Computed values

With DFT-PBEsol, we obtain for a neutral Zn antisite on the Fe site (ZnFe) (4-fold site) in cubic Fe5ZnO8 in F-43m (28-atom supercell, elemental reference states) (remark: doubtful) a formation energy E_f of 0.82 eV.
Calculations on hexagonal TaWC2 in P-6m2 with DFT-PBE yield a near-Fermi-level density of states (DOS, window half-width ≈ 0.4 eV) of 0.495 states/eV per atom.
With DFT (LDA), we obtain for a tetragonal Ti2AgZn(110) slab in P4/mmm (4.0 Å thick) (remark: doubtful: it includes the strain energy of another functional's geometry) a surface energy σ of 1.90 J/m^2.
Calculations on α-GeTe in R3m with PW91 yield an atomic volume of 28.2 A^3/atom. In experiments on GeTe (Fm-3m), the volume is 27.16 Å³/atom (diffraction).
With DFT (LDA), we obtain for a tetragonal HfZr2N3(110) slab in I4/mmm (9.2 Å thick) a calculated VBM–CBM gap of 0.00 eV.
With PBE+D3, we obtain for rhombohedral InGaSSe in R3m a hole eff. mass (directional harmonic avg.) of 0.247 m_0.
With PBE+D3(BJ), we obtain for a two-dimensional structure of monoclinic BiSbTe3 in C2/m (2L) a calculated VBM–CBM gap of 0.46 eV.
Calculations on a Nb-for-Ta substitution (NbTa) in L12 TaCo3 (1 in every 8 substituted) with DFT-PBEsol yield a cell length a of 3.589 Å, a ⟨dNN⟩ (dopant site, 12-fold coordination) of 2.537 Å and a relative variation of the volume per atom of -0.020 %.